With PET-OMat-S+D3(BJ) (machine-learned potential), we obtain for Zn2SSe (P-4m2) an elastic stiffness coefficient c44 of 42.27 GPa, a Poisson's ratio (Hill) of 0.307, a polycrystalline longitudinal sound velocity of 4.807 km s⁻¹, a transverse elastic wave velocity in the polycrystal of 2.534 km s⁻¹ and a Debye temperature from elastic constants of 305.7 K.
With PET-OMat-S (machine-learned potential), we obtain for MgTe3 (P-421m) an elastic stiffness coefficient c44 of 2.29 GPa and a Poisson's ratio (Hill) of 0.288.
With DFT (r2SCAN), we obtain for fcc Cu an elastic stiffness coefficient c44 of 92.19 GPa, a Poisson's ratio (Hill) of 0.343, a polycrystalline longitudinal sound velocity of 5.112 km s⁻¹, a transverse elastic wave velocity in the polycrystal of 2.498 km s⁻¹ and a Debye temperature from elastic constants of 370.5 K. As measured, Cu (Fm-3m) has a C44 of 75 GPa (cubic, single crystal, 298 K), a Poisson's ratio of 0.33 (polycrystal, cast), a longitudinal speed of sound of 4.66 km/s (sheet, grade M-1, acoustic wave velocities), a transverse speed of sound of 2325 m/s, or 2.325 km/s (fcc) and a Debye temperature of 343 K (compiled low-temperature limit).
Calculations on W (Im-3m) with DFT (PBEsol) yield an elastic stiffness coefficient c44 of 151.4 GPa, a Poisson's ratio (Hill) of 0.292, a polycrystalline longitudinal sound velocity of 5.236 km s⁻¹, a transverse elastic wave velocity in the polycrystal of 2.839 km s⁻¹ and a Debye temperature from elastic constants of 376.6 K. In experiments on it, the C44 is 161 GPa (cubic, single crystal, 298 K, adiabatic), the Poisson's ratio is 0.28 (bcc), the longitudinal speed of sound is 5208 m/s (bcc, polycrystal), the transverse speed of sound is 2.89 km/s (polycrystal, 295 K) and the Debye temperature is 400 K (bcc).
Calculations on BiRu3Hf3As2 (P3) with MACE-MPA-0 (machine-learned potential) yield an elastic stiffness coefficient c44 of 65.52 GPa, a Poisson's ratio (Hill) of 0.344, a polycrystalline longitudinal sound velocity of 4.491 km s⁻¹, a transverse elastic wave velocity in the polycrystal of 2.188 km s⁻¹ and a Debye temperature from elastic constants of 281.4 K.
With DFT (PBE), we obtain for V2SiN2S2 (P-6m2) (remark: doubtful) an elastic stiffness coefficient c44 of 123.6 GPa, a Poisson's ratio (Hill) of 0.234, a polycrystalline longitudinal sound velocity of 8.729 km s⁻¹, a transverse elastic wave velocity in the polycrystal of 5.145 km s⁻¹ and a Debye temperature from elastic constants of 747.8 K.
With PET-MAD-S 1.6 (machine-learned potential), we obtain for Zr4Ge3Sn (P3m1) an elastic stiffness coefficient c44 of 45.98 GPa.
Calculations on Bi2AlGa (P-4m2) with WC (remark: doubtful) yield an elastic stiffness coefficient c44 of 21.96 GPa, a Poisson's ratio (Hill) of 0.309, a polycrystalline longitudinal sound velocity of 3.202 km s⁻¹, a transverse elastic wave velocity in the polycrystal of 1.683 km s⁻¹ and a Debye temperature from elastic constants of 176.8 K.
With SevenNet-0 (machine-learned potential), we obtain for Ni2LaBaO6 (P4/mmm) an elastic stiffness coefficient c44 of 44.23 GPa.
Calculations on SnVTl4F12 (P-3m1) with MACE-MPA-0 (machine-learned potential) yield an elastic stiffness coefficient c44 of 8.20 GPa, a Poisson's ratio (Hill) of 0.354, a polycrystalline longitudinal sound velocity of 2.376 km s⁻¹, a transverse elastic wave velocity in the polycrystal of 1.128 km s⁻¹ and a Debye temperature from elastic constants of 144.3 K.
Calculations on Ge3C (P-4m2) with PET-MAD-S 1.6 (machine-learned potential) yield an elastic stiffness coefficient c44 of 78.00 GPa, a Poisson's ratio (Hill) of 0.253, an empirically estimated Vickers hardness of 9.217 GPa, a polycrystalline longitudinal sound velocity of 5.715 km s⁻¹, a transverse elastic wave velocity in the polycrystal of 3.286 km s⁻¹ and a Debye temperature from elastic constants of 423.5 K.
Calculations on CrNiSb (P-62m) with PET-OMat-S (machine-learned potential) yield an elastic stiffness coefficient c44 of 27.64 GPa.